At the PBE level, hexagonal Dy2FeAl [P63cm] shows a formation energy of -0.17 eV/atom.
At the MACE-MPA-0 (machine-learned potential) level, cubic ZnCdSc4O8 [F-43m] shows a lowest optical phonon at the zone centre (negative if imaginary) of 115.8 cm⁻¹.
According to PBE, hexagonal TiCo [P-6m2] has a formation energy of -0.03 eV/atom. When TiCo (Pm-3m) is measured, the formation enthalpy is -82.6 kJ/mol, or -0.428 eV/atom (298 K, direct synthesis calorimetry).
At the PBE+U level, infinite-layer CaCoO2 [P4/mmm] shows a density of states within about 0.2 eV of the Fermi level of 0.320 states/eV per atom, a mean Fermi velocity of 3.998 10⁵ m/s, a spin polarisation near the Fermi level of -66.94 % and a largest spin moment on one atom of 2.269 μB.
According to PBE, wurtzite SiGe [P63mc] (-3.6% uniaxial strain along [0001]) has an energy relative to the unstrained cell of 16.21 meV/atom and a uniaxial stress, positive in tension of -6.575 GPa.
At the PBEsol level, HfSnGeSi3N8 [Pm] shows a calculated smallest direct gap of 1.967 eV.
At the PBE level, InGa5P2As4 [Pm] shows a formation energy of -0.34 eV/atom.
At the LDA level, orthorhombic Al4PAs2Sb [Pmm2] (+3% biaxial strain in the (001) plane) (remark: doubtful) shows a hole mass (harmonic mean over directions) of 0.413 m_e.
At the PBEsol level, monoclinic Cs2HfS3 [P21/m] (-2.25% uniaxial strain along [001], other dimensions held) shows a mean distance to the nearest neighbour of 2.746 Å, a shortest distance from Hf to its first shell of neighbours of 2.383 Å and a longest distance from Hf to its first shell of neighbours of 2.687 Å.
At the PET-OMat-S (machine-learned potential) level, trigonal HfSi3C2Ge2 [P3m1] (remark: doubtful: it includes the strain energy of another functional's geometry) shows a formation energy of 0.08 eV/atom.
At the HSE06 level, NiAs-type iron monoselenide shows a largest spin moment on one atom of 3.400 μB.
At the GW (G0W0 from PBE) level, ilmenite magnesium titanium trioxide (at 10 GPa) shows a calculated band gap of 5.80 eV. Measurements on MgTiO3 (geikielite, R-3) at ambient pressure find a band gap of 3.7 eV.